DFT (r2SCAN) predicts that C40 niobium disilicide has a volume of 15 Å³ per atom. In experiments on NbSi2 (P6222), the volume is 14.60 Å³/atom (diffraction).